crystal & symmetry & system & measured & method & remark & result \\
\hline
SnGe₃Se₈ & C2 & - & - & DFT (r2SCAN) & - & bulk modulus 18 GPa \\
ZrSe & Cmcm & - & - & DFT-LDA & - & density of states within about 0.4 eV of the Fermi level 0.377 states/eV per atom; energy relative to the P-6m2 structure 62.59 meV/atom \\
tetradymite-type Hf2PTe2 & R-3m & - & - & optB88-vdW & - & density of states within about 0.2 eV of the Fermi level 0.338 states/eV per atom \\
Zr₂Zn₂Sn & Cmmm & - & - & hybrid DFT (HSE06) & - & bulk modulus 110 GPa \\
strontium disilicide & P6₃mc & - & SrSi2 (P4332): volume = 23.26 Å³/atom (diffraction) & SOGGA & - & volume 23.5 Å³/atom \\
FeGaO3 & P63/mmc & - & FeGaO3 (orthorhombic Pc2_1n, Pna21): saturation moment per atom = 0.09 μB (ceramic, 5 K, vibrating sample magnetometry) & optB86b-vdW & not the ground state & magnetic moment 1.01 μB/atom \\
NbWAl & Fmm2 & - & - & MACE-MPA-0 (machine-learned potential) & without LO-TO splitting & highest zone-center phonon 289 cm-1 \\
W₅Mo & P4/mmm & - & - & PET-MAD-S 1.6 (machine-learned potential) & without LO-TO splitting & highest zone-center phonon 227 cm-1 \\
InGa₃N₄ & Pm & - & In0.25Ga0.75N (alloy, wurtzite, P63mc): band gap = 2.71 eV (film, spectroscopic ellipsometry) & evGW0@r²SCAN & - & computed band gap 2.30 eV \\
NaICl₂ & C2/c & (001) biaxial strain, ε = +1% & - & WC & - & energy relative to the unstrained cell 0.049 meV/atom; mean in-plane stress, positive in tension 0.149 GPa \\
Hg₂GeTe₄ & I4̄ & - & band gap = 0.4 eV (polycrystal, Goldsmid-Sharp estimate from the measured Seebeck maximum) & DSH & - & computed smallest direct gap 0.907 eV \\
TaRh₂Ga & I4/mmm & - & - & DFT (r2SCAN) & - & resistivity from phonons at 300 K (in the basal plane) 92.09 μΩ cm; resistivity from phonons at 300 K (along c) 14.90 μΩ cm; electron-phonon coupling constant λ 0.277; electrons' mean free path at 300 K 9.568 nm \\
Tl2In2Br5Cl & P1 & - & - & DFT (r2SCAN) & - & static dielectric constant 15.2 \\
Hf₂CSb & R3̄m & - & - & MS1 & - & formation energy -0.71 eV/atom \\
Ni6In2C & Fm-3m & - & - & DFT-LDA & - & volume 11.3 Å³/atom \\
Sr₂CaBN₃ & P4/mmm & - & - & DFT (PBEsol) & - & bulk modulus 76 GPa \\
MgSiSb₂ & Cm & - & - & hybrid DFT (HSE06) & doubtful & computed band gap 0.21 eV \\
Ta₂Co₃Cu & R3̄m & shear strain of +2.25% between the [0001] and [11̄00] directions & - & DFT (r2SCAN) & - & lowest optical phonon at the zone centre (negative if imaginary) -75.14 cm⁻¹ \\
Ti₂AlSiGe & Imm2 & - & - & optPBE-vdW & - & volume 15.9 Å³/atom \\
Y₂Rh₆BC & Fm3̄m & - & - & DFT (r2SCAN) & without LO-TO splitting & highest zone-center phonon 628 cm-1 \\
InAl2P2As & Imm2 & - & - & DFT (r2SCAN) & - & computed band gap 1.53 eV \\
CsCl-type LaIn & - & - & - & hybrid DFT (HSE06) & - & volume 30.9 Å³/atom \\
Al2In2PAs3 & C2/m & +3.6% biaxial strain in the (001) plane & - & SOGGA & - & volume 20.3 Å³/atom \\
CoNi₃Pt₂ & P3m1 & - & - & DFT (r2SCAN) & - & volume 12.6 Å³/atom \\